Simulation summary

crystal & space group & case & functional & remark & result & experiment \\
\hline
BeTlCl3(110) surface & C2/m, No. 12 & 20.4 Å thick film & PET-OMat-S (machine-learned potential) & - & E_surf 0.07 J m⁻² & - \\
Ca3InN3 & Cmcm, No. 63 & - & r2SCAN meta-GGA & - & hole effective mass (harmonic mean over directions) 0.419 mₑ & - \\
TaW2Mo & Pmmm & - & optB88-vdW & - & DOS within ~0.4 eV of E_F 0.468 states/eV per atom & - \\
NiRh2S4 & I4_1/amd, No. 141 & substitutional bromine impurity at the sulfur site, substitution level 1/16 & PET-OMat-S (machine-learned potential) & - & substitutional energy 0.44 eV & - \\
Mg2Ga2Al3 & C2/m, No. 12 & - & r2SCAN meta-GGA & - & DOS within ~0.2 eV of E_F 0.263 states/eV per atom & - \\
MgHgZn2S4 & Cm, No. 8 & - & HSE06 hybrid DFT & - & unit-cell edge length a 6.857 Å; b-axis length 3.959 Å; lattice constant c 13.20 Å; ρ 4.553 g cm⁻³; mean distance to the closest neighbouring atom 2.395 Å; mean nearest-neighbour (NN) distance of zinc for a coordination number of 4 2.386 Å & - \\
Ca2YAgSe4 & P2/m & neutral Ca vacancy (site 2 of 2), 32-atom cell, from the pure elements & GGA-PBEsol & - & E_f 4.84 eV & - \\
Cs2TlCl5 & I4mm, No. 107 & - & r2SCAN meta-GGA & - & V/N 37.0 A^3/atom & Cs2TlCl5 (Pnma): volume 32.49 Å³/atom (diffraction) \\
CaTi3Bi4 & Fmmm & Ta substituting for Ti (site 2 of 2), 1 in 12 & mBEEF & - & DOS within ~0.4 eV of E_F 0.444 states/eV per atom & - \\
HfTi2C3 & I4/mmm & (100) surface, 9.4 Å film & BEEF-vdW & doubtful: it includes the strain energy of another functional's geometry & E_surf 3.46 J m⁻² & - \\
NaLiZnO2 & C2/m, No. 12 & - & HISS & doubtful & hole effective mass (harmonic mean over directions) 1.148 mₑ & - \\
Zr2V3Ir & P6_3/mmc, No. 194 & neutral zirconium monovacancy, simulation box of 36 atoms & r2SCAN+D3(BJ) & - & DOS within ~0.4 eV of E_F 1.074 states/eV per atom & - \\
HfTi4C2N3 & C2/m, No. 12 & - & GGA-PBEsol & - & minimum optical phonon frequency ω_min at the Γ point (imaginary modes negative) 186.8 cm⁻¹ & - \\
Ti6CoGa2 & P-62m, No. 189 & substitutional manganese impurity at the titanium site (14-fold site), Mn doping level: 5.56% & HSE06 hybrid DFT & - & DOS within ~0.4 eV of E_F 0.590 states/eV per atom; spin polarisation near the Fermi level -14.57 %; net spin magnetisation per cell 2.54 μB; largest atomic spin magnetic moment 4.113 μB & - \\
In2PAs(11-20) surface & P-6m2, No. 187 & 5.8 Å thick film & r2SCAN meta-GGA & - & E_surf 0.56 J m⁻² & - \\
Sr2SeH2 & C2/m & - & GGA-PBEsol & doubtful: it relaxed to a cell whose proportions differ from the given one's by over 8% & CBM effective mass 0.40 mₑ & - \\
Ba2H3I(11-20) surface & P-3m1, No. 164 & 11.1 Å thick film & r2SCAN meta-GGA & - & electron affinity (EA) 0.93 eV & - \\
La6PS5 & C2/m & (010) surface, 18.6 Å film & r2SCAN meta-GGA & - & DOS within ~0.2 eV of E_F 0.459 states/eV per atom & - \\
Ti5Ir6Zn & Immm & (001) surface, 18.5 Å film & GGA-PBEsol & - & DOS within ~0.2 eV of E_F 0.792 states/eV per atom & - \\
CrMnAl2 & P4mm & (110) surface, 8.2 Å film & HSE06 hybrid DFT & - & DOS within ~0.2 eV of E_F 0.203 states/eV per atom & - \\
Ta2Te3 & P2_1/m, No. 11 & atomically thin sheet, number of layers: 2 & rVV10 & - & DOS within ~0.2 eV of E_F 0.355 states/eV per atom & - \\
CrSeBr & P3m1 & sheet, 3 layers & r2SCAN+rVV10 & - & energy of cleavage 0.32 J m⁻² & - \\
Zn2In2S5 & R3m, No. 160 & substitutional cadmium impurity at the zinc site (site 1 of 2), substitution level 1/8 & vdW-DF3-opt1 & - & substitutional energy 0.43 eV & - \\
SnPtS3Te & Cm, No. 8 & neutral tellurium-on-tin antisite (site 2 of 2), simulation box of 24 atoms & HSEsol & - & DOS within ~0.4 eV of E_F 0.077 states/eV per atom & - \\
Ta3Nb4N7 & Amm2, No. 38 & substitutional oxygen impurity at the nitrogen site (site 1 of 7), O doping level: 7.14% & HSE06 hybrid DFT & - & DOS within ~0.4 eV of E_F 0.097 states/eV per atom & - \\
Ag3Cu2 & P4/mmm, No. 123 & - & HISS & - & DOS within ~0.2 eV of E_F 0.225 states/eV per atom & - \\
TiVAl2(100) surface & I4/mmm, No. 139 & 11.6 Å thick film & DFT-LDA & - & work function Φ 4.38 eV & - \\
In3SbTe6 & P2_1/m, No. 11 & substitutional tin impurity at the antimony site, substitution level 1/4 & r2SCAN+D3(BJ) & - & substitutional energy -0.25 eV & - \\
Hf2SnGeO8 & Cmm2, No. 35 & substitutional gallium impurity at the tin site, substitution level 1/4 & GAM & - & substitutional energy 1.27 eV & - \\
Hf8C3N4 & C2/m, No. 12 & substitutional zirconium impurity at the hafnium site (next to 1 C and 4 N), substitution level 1/16 & GGA-PBEsol & - & DOS within ~0.4 eV of E_F 0.240 states/eV per atom & - \\
YB(100) surface & Cmcm, No. 63 & 5.3 Å thick film & r2SCAN meta-GGA & - & DOS within ~0.2 eV of E_F 0.647 states/eV per atom & - \\
tantalum heminitride & P-31m, No. 162 & - & DFT-LDA & - & DOS within ~0.4 eV of E_F 0.384 states/eV per atom & - \\